Computed values

InAlP2 (I-42d) was studied in r2SCAN0, where its volume equals 23 A^3/atom. Within PBEsol, calcium tungsten oxide (Ca₃WO₆) (#14) is found to have a formation energy per atom of -2.9 eV/atom. Experiment gives Ca3WO6 (P21/c) a formation enthalpy of -2930.5 kJ/mol (298 K). A-type Pr2O3 (P-3m1) was studied in r²SCAN, where its volume equals 16 A^3/atom. In experiments on Pr2O3 (P321), the volume is 15.40 Å³/atom (diffraction). lead bismuth sulfide (PbBi₂S₄) (#62) was studied in r2SCAN+rVV10, where its cohesive energy equals 3.45 eV/atom. pyrochlore-type Zr₂La₂O₇ was studied in r2SCAN+rVV10, where its volume equals 14 A^3/atom. In the lab, Zr2La2O7 (Fd-3m) shows a volume of 14.35 Å³/atom (diffraction). Within BLYP, wurtzite ZnO is found to have a K0 of 120 GPa. As measured, it has a bulk modulus of 138.9 GPa (zincite, polycrystal, 298 K, isothermal, 99% dense, ultrasonic interferometry). Within PBEsol, alpha-BeH2 (Ibam) is found to have a volume of 7 A^3/atom. Experiment gives it a volume of 8.09 Å³/atom (diffraction). inverse perovskite BaLiF₃ was studied in RPBE, where its formation energy per atom equals -3.4 eV/atom. Within HSE06 with spin-orbit coupling, lanthanum lutetium selenide (La₃LuSe₆) (#58) (on the r2SCAN+rVV10 structure) is found to have a calculated band-gap energy of 0.9 eV. Measurements on it find a band gap of 1.26 eV (powder, diffuse reflectance). Within revPBE+D3, barium neodymium titanium oxide (BaNd₂Ti₃O₁₀) (#11) (remark: of the electrons alone, at long wavelengths) is found to have a refractive index (RI) of 2.31 and a linear birefringence of 0.115. orthorhombic PtSi (Pnma) was studied in vdW-DF3-opt2, where its lattice constant a equals 5.648 Å, its unit-cell parameter b equals 3.619 Å and its unit-cell edge length c equals 5.957 Å. In the lab, it shows a = 5.93 Å (oP8, on the paper's own axes). hexagonal perovskite Ta₄Ba₅O₁₅ was studied in HSEsol, where its high-frequency relative permittivity equals 4.25. barium zinc fluoride (BaZnF₄) (#36) was studied in HSE06, where its K0 equals 61 GPa. CsCl-type AuTm (#221) was studied in HSE06, where its volume equals 22 A^3/atom. Experimentally, it has a volume of 21.73 Å³/atom (diffraction). Cu2MnIn (Fm-3m) was studied in rev-vdW-DF2, where its volume equals 15 A^3/atom. When it is measured, the volume is 14.80 Å³/atom (diffraction). empressite (AgTe) was studied in LDA (remark: it relaxed far from the starting structure), where its lattice constant a equals 19.350 Å, its unit-cell parameter b equals 8.778 Å and its unit-cell edge length c equals 4.610 Å. When AgTe (Pnma) is measured, a = 20.1, b = 8.882, c = 4.614 Å (diffraction, on the paper's own axes). EuSe2 (I4/mcm) was studied in optB88-vdW, where its formation energy per atom equals -1.4 eV/atom. C14 Laves phase Cr₂Ti was studied in r2SCAN+D4, where its K0 equals 214 GPa. In experiments on it, the bulk modulus is 159 GPa (C14). Within r²SCAN, brucite MgO₂H₂ is found to have a G_iso of 42.6 GPa, a tensile modulus (isotropic) of 102 GPa, an isotropic Poisson's ratio of 0.196, an elastic stiffness c11 of 174 GPa, an elastic stiffness c12 of 48.8 GPa and an elastic stiffness c13 of 13.6 GPa. When MgO2H2 (P-3m1) is measured, the shear modulus is 35.8 GPa (Brillouin elastic constants), the C11 is 156.7 GPa (brucite, trigonal, single crystal, 300 K, Brillouin scattering), the C12 is 44.4 GPa (brucite (CdI2-type, trigonal), single crystal, 300 K, Brillouin spectroscopy) and the C13 is 12 GPa (brucite, trigonal, single crystal, 300 K, Brillouin scattering). Ti₂Na₂As₂O (#139) was studied in r2SCAN0, where its lattice constant a equals 4.105 Å and its unit-cell edge length c equals 15.073 Å. Experiment gives Ti2Na2As2O (I4/mmm) a = 4.081, c = 15.331 Å (anti-K2NiF4 type, 310 K, powder neutron diffraction). Within BLYP, Ga₅Gd₃O₁₂ garnet is found to have a lattice constant a of 12.636 Å. Measurements on it find a = 12.373 Å (garnet, powder X-ray diffraction). barium europium zinc oxide (BaEu₂ZnO₅) (#62) was studied in PBE, where its formation energy per atom equals -2.5 eV/atom. thallium lead telluride (Tl₄PbTe₃) (#140) (on the r2SCAN+rVV10 structure) was studied in HSE06, where its calculated band-gap energy equals 0.4 eV. When Tl4PbTe3 (I4/mcm) is measured, the band gap is 0.19 eV (tetragonal, single crystal, ellipsometry / UV-vis diffuse reflectance). 1T-ZrS₂ (#164) was studied in PBE0, where its formation energy per atom equals -1.8 eV/atom. When it is measured, the formation enthalpy is -577.4 kJ/mol, or -1.995 eV/atom (hexagonal, 298 K). Within r²SCAN, strontianite (SrCO3) (Pnma) is found to have a lattice constant a of 5.992 Å, a unit-cell parameter b of 5.115 Å and a unit-cell edge length c of 8.430 Å. When it is measured, a = 6.02, b = 5.093, c = 8.376 Å (diffraction, on the paper's own axes). tetradymite-type Sb2Te2Se (R-3m) was studied in r2SCAN+D3, where its P-wave velocity equals 3.04 km/s, its shear sound velocity equals 1.80 km/s and its Debye temperature TD equals 181 K. Within BLYP, lutetium silicide (LuSi) (#63) is found to have a lattice constant a of 4.213 Å, a unit-cell parameter b of 10.397 Å and a unit-cell edge length c of 3.810 Å. Measurements on it find a = 4.15, c = 3.75 Å (on the paper's own axes). Within MACE-MPA-0 (a learned potential that was trained on PBE), at its own relaxed structure and not DFT's, LiH (Fm-3m) is found to have a volume of 8 A^3/atom. Experimentally, LiH (Fm-3m) has a volume of 8.45 Å³/atom (diffraction). Within PBE0, perovskite KMgF3 (Pm-3m) is found to have a K0 of 73 GPa. As measured, KMgF3 (Pm-3m) has a bulk modulus of 75.6 GPa (298 K, ultrasonic pulse superposition). Within r2SCAN+D3, yttrium vanadium oxide (YVO₄) (#141) is found to have a formation energy per atom of -3.3 eV/atom. Within optB88-vdW, MoPt2-type Pt₂V (#71) is found to have a formation energy per atom of -0.6 eV/atom. In the lab, it shows a formation enthalpy of -111.6 kJ/mol (direct synthesis calorimetry at 1473 K). titanium nickel antimonide (TiNiSb) (#216) was studied in PBEsol, where its net magnetization equals 0.0 μB/atom.